* wurtzite BAs in #186: PET-OMat-S (machine-learned potential) volume per atom 14.0 Å³/atom [experiment: BAs (F-43m): volume 13.63 Å³/atom (diffraction)]
* CdAs₂ in #98: AM05 volume per atom 24.7 Å³/atom
* BaSr2As2 in P-3m1: PBEsol+D3 volume per atom 33.8 Å³/atom
* Ag₂MgSnS₃Se in #8: LDA volume per atom 23.5 Å³/atom